TiN; GGA-PBE; atomic volume 10 Å³ per atom; vs experimental value: volume 9.51 Å³/atom (diffraction)
LiOH (space group P4/nmm, No. 129), -1.5% [100] uniaxial strain; PBE+D3(BJ); atomic volume 8 Å³ per atom; vs experimental value: unstrained LiOH (P4/nmm): volume 9.08 Å³/atom (diffraction)
ZrSi7C8 (space group P3m1, No. 156); SevenNet-0 (machine-learned potential); atomic volume 11 Å³ per atom
rock-salt ErSb (space group Fm-3m, No. 225), (111)-plane biaxial strain: +2%; SevenNet-l3i5 (machine-learned potential); atomic volume 30 Å³ per atom; vs experimental value: unstrained ErSb (Fm-3m): volume 28.46 Å³/atom (diffraction)
Co3Pt2Ni3 (space group Pm, No. 6), +1.5% [010] uniaxial strain; EAM (force field); atomic volume 12 Å³ per atom
wurtzite CdS (space group P63mc, No. 186), (0001)-plane biaxial strain: +2%; LDA; atomic volume 24 Å³ per atom; vs experimental value: unstrained CdS (P63mc): volume 25.12 Å³/atom (diffraction)
YScAlInN4 (space group Cm, No. 8), +1.2% [001] uniaxial strain; GGA-PBE; atomic volume 12 Å³ per atom
BiRuO3 (space group R3c, No. 161), -1.5% [0001] uniaxial strain; SevenNet-l3i5 (machine-learned potential); atomic volume 13 Å³ per atom
LiIr (space group P-6m2, No. 187); PET-OMAD-S (machine-learned potential); atomic volume 13 Å³ per atom; vs experimental value: volume 13.36 Å³/atom (diffraction)
Li3TaO4 (space group I4/mmm); GGA-PBEsol; atomic volume 9 Å³ per atom; vs experimental value: Li3TaO4 (C2/c): volume 9.43 Å³/atom (293 K, diffraction)
HfNbTi2Si4 (space group Pmmm, No. 47), (100)-plane biaxial strain: +0.8%; PET-OMat-S (machine-learned potential); atomic volume 16 Å³ per atom
Pt8In2Te (space group P4/mmm), -4.5% biaxial strain in the (001) plane; GGA-PBEsol; atomic volume 16 Å³ per atom
Nb2S5 (space group I4/mmm), at 2 GPa; GGA-PBEsol; atomic volume 32 Å³ per atom
Pb4SnSe5 (space group I4/mmm, No. 139), (001)-plane biaxial strain: -3%; GGA-PBEsol; atomic volume 26 Å³ per atom
Bi2Te3 (space group R-3m, No. 166), (0001)-plane biaxial strain: +1%; PBE+D3; atomic volume 35 Å³ per atom; vs experimental value: unstrained Bi2Te3 (R-3m): volume 33.87 Å³/atom (diffraction)
YbSnWO6 (space group P4mm, No. 99); PET-OMat-S (machine-learned potential); atomic volume 14 Å³ per atom
VNbC2 (space group P-6, No. 174); r²SCAN; atomic volume 11 Å³ per atom
Ag9InSn2 (space group P-6m2); GGA-PBE; atomic volume 20 Å³ per atom
rh-In2O3; r²SCAN; atomic volume 13 Å³ per atom; vs experimental value: volume 12.61 Å³/atom (diffraction)
Zr2Ti2VN5 (space group R-3m, No. 166), (0001)-plane biaxial strain: -1.6%; SevenNet-0 (machine-learned potential); atomic volume 10 Å³ per atom
ZnSnPbCl6 (space group P312, No. 149); r²SCAN; atomic volume 27 Å³ per atom
TmNi2B2C (space group I4/mmm, No. 139); GGA-PBE; atomic volume 11 Å³ per atom
NbMo (space group Pm-3m, No. 221); GGA-PBEsol; atomic volume 16 Å³ per atom
beta-Zn2V2O7 (space group C2/m, No. 12), (010)-plane biaxial strain: +3%; SevenNet-l3i5 (machine-learned potential); atomic volume 13 Å³ per atom; vs experimental value: unstrained Zn2V2O7 (C2/m): volume 12.71 Å³/atom (diffraction)